Computed values

Crystal & Symmetry & System & Method & Remark & Result & lab value \\
\hline
CdPt$_5$P & P4/mmm, tetragonal & - & r²SCAN+D3(BJ)-ATM & - & V/N 15.6 Å³/atom & - \\
CoPtCu$_{10}$ & C2/m, monoclinic & at a pressure of 1.5 GPa & WC & - & average DOS within approximately ±0.4 eV of the Fermi level 0.548 states/eV per atom; spin polarisation in the vicinity of the Fermi level -42.92 %; maximum atom-resolved spin moment 1.333 μ_B & - \\
Sr2AgAuNi2Si4 & C222 & - & rev-vdW-DF2 & doubtful: it includes the strain energy of another functional's geometry & formation energy -0.43 eV/atom & - \\
D019 WCo3 & P63/mmc & -1% biaxial strain in the (0001) plane & DFT-HSE06 & doubtful & V/N 11.4 Å³/atom & unstrained WCo3 (P63/mmc): volume = 11.69 Å³/atom (diffraction) \\
zinc-blende AlAs & F-43m & -1% biaxial strain in the (111) plane & DFT-PBEsol & - & static dielectric constant κ 11.4 & unstrained AlAs (zincblende, F-43m): static permittivity = 10.1 (298 K) \\
ZrCuPdAl & F$\bar{4}$3m, cubic & - & r²SCAN+D3(BJ)-ATM & - & V/N 15.7 Å³/atom & - \\
NaYRuH$_6$ & F$\bar{4}$3m, cubic & -2.4% (111) biaxial strain, out-of-plane dimension fixed & B3LYP & - & calculated electronic band gap 4.43 eV & - \\
Sn$_3$Pb$_3$C$_4$Ge$_2$ & Cm, monoclinic & - & DFT-r2SCAN & - & formation energy 0.86 eV/atom & - \\
Co6Zn3SnPb2 & Immm & - & DFT-PBEsol & - & formation energy 0.17 eV/atom & - \\
Sn3S2Se4 & P3m1 & - & HSE06+D3(BJ) & - & formation energy -0.49 eV/atom & - \\
Ti2Ni2GeSi & P4mm & - & DFT-r2SCAN & - & V/N 13.6 Å³/atom & - \\
Au5GeSb & P4/mmm & - & vdW-DF2 & - & formation energy 0.06 eV/atom & - \\
B$_4$P$_3$N & Imm2, orthorhombic & under biaxial strain of +1% in the (010) plane & rVV10 & - & min. optical phonon freq. at Γ (imag. as negative) 60.42 cm⁻¹ & - \\
TiIrRhIn & I$\bar{4}$m2, tetragonal & - & DFT-HSE06 & - & min. optical phonon freq. at Γ (imag. as negative) 138.0 cm⁻¹ & - \\
AuLaO$_2$ & R$\bar{3}$m, rhombohedral & using the AgLaO$_2$ cell parameters & WC & - & calculated minimum direct energy gap 2.839 eV & - \\
Al3InSe4 & Pm-3m & +1.6% uniaxial strain along [110] & PET-MAD-S 1.6 (machine-learned potential) & - & elastic strain energy 0.988 meV/atom; σ (uniaxial, tension positive) 1.016 GPa & - \\
AgCuAl$_2$O$_4$ & P$\bar{6}$m2, hexagonal & under biaxial strain of -3.6% in the (0001) plane & DFT-r2SCAN & - & min. optical phonon freq. at Γ (imag. as negative) 63.24 cm⁻¹; mean high-frequency relative permittivity 5.512; polarization-averaged long-wavelength refractive index 2.348; birefringence (n$_e$ − n$_o$) -0.229 & - \\
Mg$_2$LaZnP$_3$ & P6$_3$/mmc, hexagonal & - & DFT-r2SCAN & - & calculated electronic band gap 0.80 eV & - \\
ordered BeAs$_{0.5}$P$_{3.5}$ & P1, triclinic & - & SOGGA11-X & doubtful: the step to a band edge, which was taken from another method's bands, may not hold here & calculated electronic band gap 1.85 eV & - \\
Nb$_4$N$_5$ & I4/m, tetragonal & under biaxial strain of +0.8% in the (001) plane & DFT-HSE06 & - & calculated electronic band gap 0.00 eV & - \\
Gd$_3$Sc$_3$TeO$_{12}$ & R3, rhombohedral & - & PBEsol+U & - & magnetic moment per atom 1.11 μB/atom & - \\
RuCu$_3$ & Cmmm, orthorhombic & - & DFT-HSE06 & - & V/N 12.4 Å³/atom & - \\
Mg$_2$AsH & R$\bar{3}$m, rhombohedral & - & DFT-HSE06 & - & V/N 15.6 Å³/atom & - \\
Y3ScAl4Ge4 & Cm & - & DFT-r2SCAN & - & mean separation ⟨d⟩ between scandium and its 9 closest neighbors 3.004 Å; mean separation ⟨d⟩ between yttrium and its 9 closest neighbors 3.058 Å & - \\
ordered Sn$_{0.2}$Ge$_{0.8}$ & R3m, rhombohedral & under uniaxial strain of -1.6% in the [0001] direction & DFT-PBEsol & - & V/N 24.9 Å³/atom & - \\
NiSe$_2$ & P$\bar{3}$m1, trigonal & under biaxial strain of +2.4% in the (0001) plane & HISS+SOC & - & average DOS within approximately ±0.2 eV of the Fermi level 0.356 states/eV per atom; Fermi velocity averaged over the Fermi surface 5.088 10⁵ m/s & - \\
CaAg$_2$Se$_2$ & P$\bar{3}$m1, trigonal & - & PET-OMAD-S (machine-learned potential) & - & formation energy -0.83 eV/atom & - \\
Ca2Pd4SiGeSb2 & Amm2 & - & DFT-PBEsol & - & mass per unit volume 7.087 g/cm³; mean nearest-neighbour distance 2.620 Å; lattice parameter a 6.247 Å; lattice constant b 6.133 Å; unit-cell edge length c 10.40 Å; average Sb-site bond length (5 nearest neighbors) 2.644 Å & - \\
SnSi5C6 & Pmm2 & - & HISS & - & min. optical phonon freq. at Γ (imag. as negative) 150.4 cm⁻¹ & - \\
Ca$_2$RuNiGe$_2$ & P$\bar{4}$m2, tetragonal & - & DFT-r2SCAN & - & (ρλ)_c 20.18 10⁻¹⁶ Ω m² & - \\
C49 HfSi2 & Cmcm & +0.5% biaxial strain in the (010) plane & PET-OMat-S (machine-learned potential) & - & min. optical phonon freq. at Γ (imag. as negative) 102.4 cm⁻¹ & - \\
CaLaNiCu & Amm2, orthorhombic & - & DFT-HSE06 & without LO-TO splitting & highest Γ-point phonon frequency 179 cm⁻¹ & - \\